Calculated properties

DFT (PBE) predicts that Bi2O2Se (No. 139) (at 4.5 GPa) has a cell volume per atom of 18.1 Å³/atom. In experiments on Bi2O2Se (I4/mmm) at ambient pressure, the volume is 18.49 Å³/atom (diffraction).
PET-OMat-S (machine-learned potential) predicts that HfMoSi2C4 (P3m1) (-1% biaxial strain in the (0001) plane) has a cell volume per atom of 12.3 Å³/atom.